CaCr2As2 [P-3m1] by LDA (remark: not the ground state; doubtful: it relaxed to a cell whose proportions differ from the given one's by over 8%) -> volume per atom 17.4 Å^3/atom
Sc₃AgGa₂ intermetallic [P4/mmm] by HSE06 -> volume per atom 19.3 Å^3/atom
HfSiGe₂O₈ [Cmmm] by PBEsol -> volume per atom 9.7 Å^3/atom
palladium silver nitride PdAgN₂ [R3̄m] by TM -> volume per atom 12.5 Å^3/atom
rhombohedral BaTiO₃, uniaxial strain ∥ [112̄0]: +2.25% by r²SCAN -> volume per atom 13.2 Å^3/atom; vs lab value: unstrained BaTiO3 (R3m): volume 12.84 Å³/atom (diffraction)
RbCsAg₃AuP₂ [Cm] by HISS+SOC -> volume per atom 33.1 Å^3/atom
ordered In₀.₂₅Al₀.₇₅Sb₀.₅P₀.₅ [P3m1], uniaxial strain ∥ [11̄00]: +0.5% by PBEsol -> volume per atom 25.9 Å^3/atom
scandium yttrium nitride ScYN₂ [P3̄m1] by PBEsol -> volume per atom 12.7 Å^3/atom